{"formula": "GaAl3SbAs3", "sg": "R3m", "case": "-3.6% uniaxial strain along [1-100], other dimensions held", "xc": "HSE06", "computed band gap [eV]": 0.67}
{"formula": "tetragonal MgNb2Ni3", "sg": "P4/mmm, tetragonal", "case": "(001) plane strained biaxially by +1.6%", "xc": "PBEsol", "computed band gap [eV]": 0.00}
{"formula": "Ga2C", "sg": "P63/mmc", "xc": "HISS", "remark": "doubtful", "computed band gap [eV]": 0.50}
{"formula": "SiSn", "sg": "P63mc", "case": "+1% biaxial strain in the (0001) plane", "xc": "MS-PBEl", "computed band gap [eV]": 0.50}
{"formula": "monoclinic La2ZnIn3", "sg": "Cm, monoclinic", "xc": "HSE06", "computed band gap [eV]": 0.00}
{"formula": "Mg4Pt3AuGa2", "sg": "C2", "case": "+3% biaxial strain in the (001) plane", "xc": "HSE06", "computed band gap [eV]": 0.00}
{"formula": "tetragonal In2Te5", "sg": "I4/m, tetragonal", "case": "(001) plane strained biaxially by -1.5%", "xc": "PBEsol", "computed band gap [eV]": 0.60}
{"formula": "tetragonal Sr2ZrO3F2", "sg": "P4/nmm, tetragonal", "case": "in the unit cell of Sr2TiO3F2", "xc": "PBEsol", "computed band gap [eV]": 3.93}
{"formula": "tetragonal Be5Se2Te3", "sg": "I-4m2, tetragonal", "case": "under 6 GPa", "xc": "HSE06", "computed band gap [eV]": 2.41}
{"formula": "rhombohedral Al5As2Sb3", "sg": "R3m, rhombohedral", "case": "in the unit cell of Ga5As2Sb3", "xc": "HSE12s", "computed band gap [eV]": 1.15}
{"formula": "monoclinic SiGeS4", "sg": "P2_1, monoclinic", "xc": "HSE06+D3(BJ)", "computed band gap [eV]": 3.57}
{"formula": "Ag2Cu4AsPS8", "sg": "Pm", "xc": "mTASK", "computed band gap [eV]": 1.32}
{"formula": "1T-SiTe2", "sg": "P-3m1", "case": "-1.2% biaxial strain in the (0001) plane", "xc": "M06-SX", "computed band gap [eV]": 0.00}
{"formula": "trigonal MgCd2As2", "sg": "P-3m1, trigonal", "xc": "HSE06", "computed band gap [eV]": 0.49}
{"formula": "trigonal Li4Se3S", "sg": "P3m1, trigonal", "case": "strained +5.4% in shear between [0001] and [11-20]", "xc": "HSE06", "computed band gap [eV]": 1.35}
{"formula": "monoclinic Ra2BaSr3Se6", "sg": "Cm, monoclinic", "xc": "HSE06", "computed band gap [eV]": 2.95}
{"formula": "L12 Pd3Sn", "case": "(111) plane strained biaxially by -1.5%", "xc": "HSE06", "computed band gap [eV]": 0.00}
{"formula": "Ba2LuPO6", "sg": "Fm-3m", "case": "-0.8% biaxial strain in the (001) plane", "xc": "HSE06", "computed band gap [eV]": 6.27}
{"formula": "cubic HfAuGa", "sg": "F-43m, cubic", "xc": "GW (G0W0 from r2SCAN)", "computed band gap [eV]": 0.84}
{"formula": "monoclinic AlIn2GaTe2SeS", "sg": "Cm, monoclinic", "xc": "rVV10", "computed band gap [eV]": 0.50}
{"formula": "orthorhombic Al5PAsSb3", "sg": "Imm2, orthorhombic", "case": "under 3 GPa", "xc": "HSE06", "computed band gap [eV]": 1.48}
{"formula": "tetragonal Hf2Ge", "sg": "I4/mcm, tetragonal", "case": "uniaxial strain ∥ [110]: -1%", "xc": "HSE06", "computed band gap [eV]": 0.00, "observed": "unstrained Hf2Ge (I4/mcm): band gap 0 eV (metallic, no gap)"}
{"formula": "tetragonal Sc2Zn", "sg": "I4/mmm, tetragonal", "case": "in the unit cell of Hf2Zn", "xc": "TPSS", "computed band gap [eV]": 0.00}
{"formula": "tetragonal TaZn6Al", "sg": "P4/mmm, tetragonal", "xc": "HSE06", "computed band gap [eV]": 0.00}
{"formula": "orthorhombic SrCaIr2Fe2Si4", "sg": "C222, orthorhombic", "xc": "optB86b-vdW", "computed band gap [eV]": 0.00}
{"formula": "tetragonal Sr2MnSnO6", "sg": "I4/m, tetragonal", "case": "(001) plane strained biaxially by +2.4%", "xc": "HSE06", "computed band gap [eV]": 1.63}
{"formula": "monoclinic CsRbAu2Br2F4", "sg": "Cm, monoclinic", "case": "in the unit cell of CsRbAu2Cl2F4", "xc": "WC", "computed band gap [eV]": 0.23}
{"formula": "tetragonal Pb5C4Ge", "sg": "I-4m2, tetragonal", "xc": "r2SCAN+rVV10", "computed band gap [eV]": 0.00}
{"formula": "ZrCu2Ge2", "sg": "I4/mmm", "xc": "HSE06", "computed band gap [eV]": 0.00}
{"formula": "rhombohedral MgZrP2", "sg": "R-3m, rhombohedral", "xc": "HSE06", "computed band gap [eV]": 0.00}
{"formula": "AlIn3Se8", "sg": "Cm", "xc": "PBEsol+D3(BJ)", "computed band gap [eV]": 0.30}
{"formula": "orthorhombic BaSeI", "sg": "Immm, orthorhombic", "xc": "HSE06", "computed band gap [eV]": 3.08}